| Crystal | Space group | Method | Remark | Result | experimental value |
|---|---|---|---|---|---|
| TiMnRu2(110) surface | Fm-3m | r²SCAN | - | electron work function 4.56 eV | - |
| CaZnHf2N4 | P2/m | r²SCAN | - | volume 12.6 A^3/atom | - |
| YB3O6 | P1 | HSE06 | - | calculated minimum direct energy gap 7.25 eV | - |
| BaIn2Ge2As2 | R-3m | r²SCAN | - | net magnetization 0.00 μB/atom | - |
| BeCN2 | Pbcm | r²SCAN | - | bulk modulus K 111 GPa | - |
| Sr2FeRuO6(001) surface | P1 | r²SCAN | - | surface energy 1.27 J/m^2 | - |
| Ti7MnAl24 | P4/mmm | r²SCAN | - | formation energy from the elements -0.41 eV per atom | - |
| AgPtAuO2 | P-3m1 | r²SCAN | - | net magnetization 0.00 μB/atom | - |
| LiScCoSb | F-43m | r²SCAN | - | modulus of rigidity (G) 74 GPa; E 182 GPa | - |
| SrI2 (strontium iodide) | P4_2/mnm | r²SCAN | - | relative energy of the fluorite structure 34 meV/atom | - |
| Ni4Pd4Cu | I4/mmm | GGA-PBEsol | - | volume 12.4 A^3/atom | - |
| AuInHfO5 | R3m | r²SCAN | - | net magnetization 0.00 μB/atom | - |
| Ca3Mn2Ni4As6 | I4/mmm | r²SCAN | - | density 5.66 g/cc; ΔE vs. competing phases 44 meV/atom; cohesive energy 3.98 eV per atom; D(E_F) 0.38 per eV per atom | - |
| CoAl2Se4 | P-421m | r2SCAN+rVV10 | - | maximum local moment m_max 2.28 Bohr magnetons; J_s 0.00 T; energy advantage of parallel spin alignment over the best alternative arrangement -109 meV per magnetic atom | - |
| AgFeF5 | P-1 | r2SCAN+U | - | density 4.39 g/cc; ΔE vs. competing phases 18 meV/atom | - |
| Zn2V2O7 (zinc pyrovanadate) | P-1 | HSE06 | - | calculated band gap E_g 3.72 eV | - |
| Cd4Zn7CoMo12O48 | C2 | HSE06 | the magnetic order is undecided | maximum local moment m_max 2.52 Bohr magnetons; J_s 0.01 T | - |
| SnSb3Te | R-3m | r2SCAN+rVV10 | - | calculated band gap E_g 0.00 eV | - |
| Cu2ScAlO4 | P21/m | r²SCAN | - | net magnetization 0.00 μB/atom | - |
| BaNi4O8 | R-3m | r2SCAN+U | - | bulk modulus K 98 GPa | - |
| BaFeCoAs2 | I-4m2 | r²SCAN | - | calculated band gap E_g 0.00 eV | - |
| Tl2Hg3Te4 | C2/c | an optimally tuned hybrid with spin-orbit coupling | - | calculated band gap E_g 1.13 eV | optical gap = 0.9 eV (at an unstated temperature) |
| Bi2CdS4 | C2/m | G0W0 from r2SCAN (with r2SCAN's spin-orbit coupling added) | - | calculated G0W0+SOC direct band gap 1.75 eV; calculated G0W0+SOC direct–fundamental gap difference 0.18 eV | - |
| Ta3W(321) surface | Pm-3n | r²SCAN | - | electron work function 3.97 eV | - |
| TbSn3Bi5 | P4/nmm | r2SCAN+rVV10 | - | volume 31.2 A^3/atom | - |
| CoSc2ZrO6 | Pna2_1 | r2SCAN+U | - | calculated minimum direct energy gap 3.38 eV | - |
| MgGe2Bi2 | P3m1 | r2SCAN+rVV10 | - | formation energy from the elements -0.03 eV per atom | - |
| ZnGe2(NH3)2(CH3)2SeS3 | P1 | HSE06 | - | calculated minimum direct energy gap 3.15 eV; density 2.34 g/cc; ΔE vs. competing phases 22 meV/atom | - |
| Cu3GeO5 | P2/m | r²SCAN | - | density 6.19 g/cc; ΔE vs. competing phases 25 meV/atom; cohesive energy 4.40 eV per atom | - |
| Mn2Co3(01-18) surface | R-3m | r²SCAN | - | electron work function 4.21 eV | - |
| MgCN2 (magnesium cyanamide) | R-3m | HSE06 | - | calculated band gap E_g 5.08 eV | - |
| Sn3Sb2Te6 | R-3m | r2SCAN+rVV10 | - | bulk modulus K 37 GPa | - |